compound & space group & case & functional & remark & result & measured \\
\hline
Co₁₁Ru & Pmm2, #25 & under biaxial strain of -3% in the (001) plane, other dimensions fixed & PBE & doubtful & strain energy per atom 33.21 meV/atom & - \\
Al₂GaInP₄ & R3m, #160 & under biaxial strain of +1.5% in the (10-10) plane & WC & - & computed electronic band gap 0.95 eV & - \\
K2GeF6 & P-3m1 & -0.5% uniaxial strain along [0001] & PBEsol & - & lattice parameter a 5.634 Å; lattice parameter c 4.620 Å; density ρ 3.463 g/cm³; average nearest-neighbour interatomic distance 2.045 Å; d_min(F–first shell) 1.820 Å; first-shell F bond distance (max.) 1.820 Å & unstrained K2GeF6 (P-3m1): a = 5.62, c = 4.65 Å (Debye-Scherrer X-ray powder diffraction), density 3.32 g/cm³ \\
rock-salt BaSe & Fm-3m & - & GW (G₀W₀@LDA) & - & computed electronic band gap 2.97 eV & band gap 3.7 eV \\
Al₂NiTi & I4/mmm, #139 & ε_[001] = +1.5%, uniaxial & PBE & - & mean lateral strain ε_lat -0.735 % & - \\
ordered Ge₀.₅Si₀.₅O₂ & Cmmm, #65 & ε_[100] = +1.2%, uniaxial & PBE & - & static εr 14.0 & - \\
ordered W₀.₅Mo₀.₅O₂ & Cm, #8 & - & r2SCAN+rVV10 & - & computed lowest direct band-gap energy E_dir 1.530 eV & - \\
Pb₂SnPr₂ & P4/mbm, #127 & - & PBEsol & - & volume 29.8 Å3/atom & - \\
SnZnAg₂La₂ & Pc, #7 & - & PBEsol & - & electronic density of states near the Fermi level (within about 0.4 eV) 0.719 states/eV per atom & - \\
WNbS₄ & Cm, #8 & under biaxial strain of +1% in the (100) plane & GFN1-xTB (tight binding) & - & electronic density of states near the Fermi level (within about 0.2 eV) 0.779 states/eV per atom; average in-plane stress (tensile positive) 1.743 GPa & - \\
Li2AgSb & Fm-3m & - & PBE & - & computed electronic band gap 0.00 eV & - \\
ordered AlP₀.₅As₀.₅ & P-4m2, #115 & under +4.5% shear between [001] and [110] & revPBE+D3 & - & computed electronic band gap 1.32 eV & - \\
PtIrO₄ & Pmmm, #47 & under biaxial strain of -0.5% in the (001) plane & PBE & - & volume 11.1 Å3/atom & - \\
Ti2Se3S & - & sheet & PBEsol & - & E_f -1.17 eV/atom & - \\
In6GaSb7 & R3m & -1.6% biaxial strain in the (0001) plane & PBE & doubtful & electronic density of states near the Fermi level (within about 0.4 eV) 0.054 states/eV per atom & - \\
cassiterite (tin dioxide) & - & - & PBEsol & - & C44 89.10 GPa; νH 0.300 & C44 103.7 GPa (single crystal), Poisson's ratio 0.29 (single crystal, Voigt-Reuss-Hill average of ultrasonic elastic constants) \\